Calculated properties

monoclinic Al1 La1 O8 Ta2 (P2, #3)
functional: SevenNet-l3i5+D3(BJ) (machine-learned potential)
ΔH_f: -3.01 eV per atom

LaSbO4 (I41/a)
functional: hybrid DFT (HSE06)
lattice parameter a: 5.416 Å
unit cell dimension c: 11.70 Å
ρ_calc: 6.284 g/cm³
mean nearest-neighbor separation: 1.990 Å
shortest interatomic distance: 1.891 Å

ZnAlAsSe (R3m), (11-20) surface, 4.0 Å film
functional: hybrid DFT (HSE06)
mean nearest-neighbor separation: 2.382 Å
extent of the slab's atomic coordinates along the surface normal: 2.527 Å
shortest interatomic distance: 2.367 Å

alpha-As2Te3 (C2/m), Au substituting for As (6-fold site), 1 in 12
functional: r2SCAN+rVV10
lattice parameter a: 14.39 Å
lattice parameter b: 4.038 Å
unit cell dimension c: 9.998 Å
⟨d_NN⟩ (dopant site, 6-fold coordination): 2.875 Å
ΔV_atom/V_atom: -1.789 %

trigonal Ag6 Ca2 Zn1(0001) surface (P-3m1, #164), film thickness 12.1 Å
functional: DFT (r2SCAN)
mean nearest-neighbor separation: 2.753 Å
extent of the slab's atomic coordinates along the surface normal: 10.04 Å
shortest interatomic distance: 2.630 Å

AlB2-type hafnium diboride, F substituting for B, 1-in-16 replacement
functional: hybrid DFT (HSE06)
ΔE_sub: 3.69 eV

orthorhombic Nb1 Sn1(001) surface (Cmcm, #63), film thickness 11.1 Å
functional: DFT (r2SCAN)
electronic DOS in a window of about ±0.2 eV centered on the Fermi energy: 0.518 states/eV per atom

rhombohedral Cd7 S1 Te6 (R3m, #160), Ga substituting for Cd (site 5 of 7), 1-in-21 replacement
functional: hybrid DFT (HSE06)
computed largest E_g near the Fermi energy: 1.025 eV
computed gap between the highest occupied and lowest unoccupied levels: 0.000 eV

monoclinic Cd2 Cs1 Rb3 Sn2 (Pm, #6), neutral Cs-on-Rb antisite defect (site 1 of 3), 32-site supercell, all Δμ = 0 relative to the elemental phases
functional: DFT-PBEsol
defect formation enthalpy ΔH_f: -0.03 eV

orthorhombic Ag4 Bi1 Sb3 Sr2 (C222, #21)
functional: DFT-PBEsol
electronic DOS in a window of about ±0.4 eV centered on the Fermi energy: 0.237 states/eV per atom

Sc2InN3 (Pmmm), neutral Sc-on-In antisite, 48-atom cell, from the pure elements
functional: DFT (r2SCAN)
defect formation enthalpy ΔH_f: -4.75 eV

6R-TaSe2 (R3m), Cd substituting for Ta (site 1 of 2), 1 in 8
functional: rVV10
remark: doubtful: the cell isn't fully relaxed
electronic DOS in a window of about ±0.4 eV centered on the Fermi energy: 0.536 states/eV per atom

TiMo2Al2 (P4/mbm), (100) surface, 6.7 Å film
functional: hybrid DFT (HSE06)
remark: doubtful: it includes the strain energy of another functional's geometry
surface energy σ: 2.98 J/m^2

WZ gallium arsenide, Hf substituting for Ga, 4.17% Hf doping
functional: DFT (r2SCAN)
lattice parameter a: 4.024 Å
unit cell dimension c: 6.597 Å
⟨d_NN⟩ (dopant site, 4-fold coordination): 2.579 Å
ΔV_atom/V_atom: 1.664 %

FePd6Au5 (Cmmm), (010) surface, 6.0 Å film
functional: DFT-PBEsol
spin polarization near the Fermi level: -27.74 %
largest atomic spin magnetic moment: 3.433 μ_B

orthorhombic Au2 I4 Rb1 Tl1(010) surface (I222, #23), film thickness 8.5 Å
functional: DFT (r2SCAN)
E_vac − E_CBM: 3.01 eV

orthorhombic Al1 N1 Zr3 (Cmcm, #63), Sc substituting for Zr (15-fold site), 1-in-18 replacement
functional: r2SCAN+SOC
ΔE_sub: 0.11 eV

hexagonal Ge1 Ni2 Y1(10-10) surface (P6_3/mmc, #194), film thickness 3.5 Å
functional: DFT (r2SCAN)
work function Φ: 3.29 eV

α-TeVO4
functional: hybrid DFT (HSE06)
lattice parameter a: 5.133 Å
lattice parameter b: 4.952 Å
unit cell dimension c: 12.62 Å
measured: a = 5.099, b = 4.934, c = 12.672 Å (crystal structure determination, on the paper's own axes)

hexagonal Cu3 Ni1(11-20) surface (P-6m2, #187), film thickness 6.2 Å
functional: DFT (LDA)
electronic DOS in a window of about ±0.2 eV centered on the Fermi energy: 0.692 states/eV per atom
spin polarization near the Fermi level: -19.33 %
largest atomic spin magnetic moment: 0.263 μ_B

orthorhombic Cd1 Rb2 Sn1 (Cmcm, #63)
functional: hybrid DFT (HSE06)
computed largest E_g near the Fermi energy: 0.549 eV
computed gap between the highest occupied and lowest unoccupied levels: 0.549 eV

trigonal Ca2 Cd1 I6 (P-31m, #162), 2D sheet, 2 layers thick
functional: MACE-MPA-0+D3(BJ) (machine-learned potential)
energy of cleavage: 0.18 J/m^2

orthorhombic Al1 O3 Ti1 (Pnma, #62)
functional: WC
electronic DOS in a window of about ±0.4 eV centered on the Fermi energy: 0.428 states/eV per atom
spin polarization near the Fermi level: 97.66 %
largest atomic spin magnetic moment: 0.914 μ_B

orthorhombic Hf1 Mn2 O8 W1(010) surface (Cmmm, #65), film thickness 3.5 Å
functional: HSEsol
remark: not the ground state
computed VBM–CBM gap: 2.69 eV

orthorhombic B4 Ta3 (Immm, #71), Nb substituting for Ta (12-fold site), 1-in-15 replacement
functional: hybrid DFT (HSE06)
ΔE_sub: -0.18 eV

monoclinic Cu2 In2 Sb1 (C2/m, #12)
functional: DFT (LDA)
electronic DOS in a window of about ±0.2 eV centered on the Fermi energy: 0.347 states/eV per atom

Li2O (Pnma), Ir substituting for Li (4-fold site), 1 in 32
functional: hybrid DFT (HSE06)
computed largest E_g near the Fermi energy: 2.584 eV
computed gap between the highest occupied and lowest unoccupied levels: 2.584 eV
measured: undoped Li2O (Fm-3m): band gap = 8.0 eV (single crystal)

tetragonal Ag1 Cl3 Na2 (I4/mmm, #139), neutral Na vacancy defect, supercell size: 30 atoms
functional: r2SCAN+D4
remark: doubtful
total magnetization of the cell: 0.994 μ_B

Ba5Al5Si (P-6m2), Sr substituting for Ba (5-fold site), 1 in 15
functional: DFT-PBEsol
electronic DOS in a window of about ±0.4 eV centered on the Fermi energy: 0.500 states/eV per atom

orthorhombic Cu1 Pd8 Si2(001) surface (Immm, #71), film thickness 17.1 Å
functional: DFT (r2SCAN)
work function Φ: 5.02 eV

tetragonal Al1 Li1 O4 Zn2 (I-42m, #121), neutral Zn vacancy defect, 40-site supercell, all Δμ = 0 relative to the elemental phases
functional: r2SCAN+D3(BJ)-ATM
defect formation enthalpy ΔH_f: 6.79 eV

monoclinic Ag1 I1 In2 Te3 (Cm, #8)
functional: DFT (r2SCAN)
volume: 37.5 A^3/atom